First-principles data

| Compound | Symmetry | Case | Functional | Calculated E<sub>gap</sub> [eV] | lab value |
|---|---|---|---|---|---|
| Mn4Co8ZnIn3 | Pm-3m | +1% biaxial strain in the (110) plane, other dimensions held | GGA-PBEsol | 0.00 | - |
| C4H7BrINS2 | Cc | at 12 GPa | HSE06+D3(BJ) | 3.21 | - |
| SnGa<sub>4</sub>S<sub>7</sub> | Pc, #7 | -2% biaxial strain in the (001) plane | GGA-PBEsol | 2.32 | unstrained SnGa4S7 (Pc): band gap 3.1 eV |
| Li4IrAuIn2 | P-6m2 | on the lattice of Mg4IrAuIn2 | r²SCAN+SOC | 0.00 | - |
| Pt7In | Fm-3m | - | rVV10 | 0.00 | - |
| MgAg2GeTe4 | C2 | - | evGW0@r²SCAN | 1.04 | - |
| tetragonal yttrium oxide chloride | - | - | sX-LDA | 6.05 | - |
| TiW<sub>3</sub>C<sub>2</sub>N<sub>2</sub> | P3m1, #156 | - | HSE | 0.00 | - |
| Sc3InO | Pm-3m | +0.5% uniaxial strain along [111] | HSE | 0.00 | - |
| Ca2PbCl6 | P-31m | -0.75% biaxial strain in the (0001) plane | SOGGA11-X | 6.70 | - |
| YNiAl<sub>3</sub> | Pnma, #62 | - | rSCAN | 0.00 | - |
| C<sub>3</sub>H<sub>12</sub>GaN | R3m, #160 | at 6 GPa | DD-r²SCANH | 8.28 | - |
| TaW2Cu | Fm-3m | - | HSE | 0.00 | - |
| BNH<sub>2</sub> | P4<sub>3</sub>2<sub>1</sub>2, #96 | at 1 GPa | rVV10 | 4.60 | - |
| PdNi<sub>2</sub>Si<sub>4</sub> | R-3m, #166 | - | GGA-PBEsol | 0.00 | - |
| C<sub>16</sub>H<sub>12</sub>O<sub>2</sub>Se<sub>9</sub> | P-1, #2 | on the lattice of C16H12O2S9 | PBEsol+D3(BJ) | 0.91 | - |